Computed values

| Crystal | Symmetry | System | Functional | Remark | Result | measured |
|---|---|---|---|---|---|---|
| Zr$_2$Sn$_2$S$_4$Te$_3$Se | - | two-dimensional crystal | GGA-PBEsol | - | E$_{vac}$ − E$_F$ 5.55 eV | - |
| Na$_2$Mn$_2$CS | P4mm | neutral carbon-on-sulfur antisite (C$_{\mathrm{S}}$), simulation box of 24 atoms | GGA-PBEsol | - | mean density of states in a window of roughly ±0.4 eV centred on E$_F$ 0.630 states/eV per atom; spin polarization near the Fermi level -20.51 %; total spin magnetic moment of the cell 10.01 μ_B; highest spin moment of any atom 1.339 μ_B | - |
| HfZr$_3$O$_8$ | Pmm2 | neutral zirconium vacancy (V$_{\mathrm{Zr}}$) (site 1 of 2), simulation box of 24 atoms | GGA-PBEsol | - | average nearest-neighbor outward relaxation at the defect site 0.212 Å; maximum displacement of a host atom from its unrelaxed position 0.282 Å | - |
| YSc$_2$In$_2$N$_5$ | I4mm | - | GGA-PBE | - | lowest optical phonon frequency at Γ (imaginary shown as negative) 90.04 cm-1 | - |
| In$_2$Ga$_4$As$_5$P | Cm | - | r²SCAN | - | calculated band gap 0.59 eV | - |
| SnSeTe | - | arsenic at the selenium position (As$_{\mathrm{Se}}$) in a sheet, 14.3% As doping | r²SCAN | - | mean density of states in a window of roughly ±0.4 eV centred on E$_F$ 0.315 states/eV per atom | - |
| YScTa$_2$O$_8$ | P2 | neutral yttrium-on-tantalum antisite (Y$_{\mathrm{Ta}}$) (site 2 of 2), simulation box of 24 atoms | GGA-PBEsol | - | calculated maximum gap around the Fermi energy 3.888 eV; calculated gap between the highest occupied and lowest unoccupied levels 0.000 eV | - |
| LiSbTe$_2$ | P$\bar{3}$m1 | - | GGA-PBEsol | - | cell volume per atom 27.4 Å^3/atom | - |
| GaNb$_4$Se$_8$ | F$\bar{4}$3m | neutral selenium vacancy (V$_{\mathrm{Se}}$) (4-fold site), supercell size: 26 atoms, reference: pure elements | GGA-PBEsol | - | formation enthalpy 2.79 eV | - |
| HfNbC$_2$ | P4/mmm | neutral niobium vacancy (V$_{\mathrm{Nb}}$), supercell size: 32 atoms, reference: pure elements | r²SCAN | - | formation enthalpy 5.97 eV | - |
| SnSi$_5$ | P3m1 | neutral silicon vacancy (V$_{\mathrm{Si}}$) (site 5 of 5), simulation box of 24 atoms | GGA-PBEsol | doubtful: the moment doesn't fit the electron count, so bands are partly filled on this k-mesh | total spin magnetic moment of the cell 0.661 μ_B; highest spin moment of any atom 0.086 μ_B | - |
| 14H-CdI$_2$ | P3m1 | two-dimensional crystal, 1 ML | HSE06@PBE | - | VBM depth below vacuum 6.85 eV | - |
| NbWTe4 | Cm | atomically thin sheet, 1L | r²SCAN | doubtful: it includes the strain energy of another functional's geometry | formation enthalpy -0.26 eV atom⁻¹ | - |
| TlPbI$_3$ (110) surface | Cmcm | 8.7 Å thick film | GGA-PBEsol | - | calculated band gap 2.44 eV | bulk TlPbI3 (Cmcm): band gap 2.25 eV (single crystal) |
| HfWC | P3m1 | neutral interstitial oxygen atom (O$_{\mathrm{i}}$), simulation box of 27 atoms | r²SCAN | doubtful: the average over energy may be far from the value at the Fermi level itself, and can even change the other way | mean density of states in a window of roughly ±0.4 eV centred on E$_F$ 0.374 states/eV per atom | - |
| NiO | R-3m | neutral O interstitial, 28-atom cell | GGA-PBEsol | - | calculated maximum gap around the Fermi energy 0.492 eV; calculated gap between the highest occupied and lowest unoccupied levels 0.492 eV | undoped NiO (R-3m): band gap 4.0 eV (powder, O K-edge x-ray emission and absorption) |
| MgBe$_5$B$_4$O$_{12}$ | P2/m | - | GGA-PBEsol | doubtful: the cell and its end members may not have kept one structure | mixing enthalpy with respect to Pnnm Mg$_3$B$_2$O$_6$ and Pnnm Be$_3$B$_2$O$_6$ 55.26 meV atom⁻¹ | - |
| Sn$_4$S$_5$Se$_3$ | Pm | two-dimensional crystal, 2-layer slab | LAK | - | calculated E$_g$ (direct) 1.529 eV | bulk SnS1.25Se0.75 (alloy, P-3m1): optical gap 1.71 eV (300 K, piezoreflectance) |
| Cs2PtCl5F | I4mm, no. 107 | - | r²SCAN+SOC | - | m$_e$* 1.11 m0 | - |
| IrTe$_2$ | - | thin (100)-oriented layer, roughly 10 Å in thickness, outermost Te sites occupied by Se | WC | - | mean density of states in a window of roughly ±0.2 eV centred on E$_F$ 0.679 states/eV per atom | - |
| MgZnSe$_2$ | - | thin (11$\bar{2}$0)-oriented layer, roughly 10 Å in thickness, outermost Se sites occupied by O | HSE06@PBE | - | calculated band gap 2.77 eV | - |
| Cs$_2$PdF$_6$ (110) surface | Fm$\bar{3}$m | 6.3 Å thick film | r²SCAN | - | VBM depth below vacuum 7.54 eV | - |
| CoFe | Pm-3m | (110) surface, 5.9 Å film | r²SCAN | - | mean density of states in a window of roughly ±0.2 eV centred on E$_F$ 0.572 states/eV per atom; spin polarization near the Fermi level -52.07 %; highest spin moment of any atom 3.074 μ_B | - |
| scacchite (MnCl$_2$) | R$\bar{3}$m | - | HSE | not the ground state | highest spin moment of any atom 4.574 μ_B | - |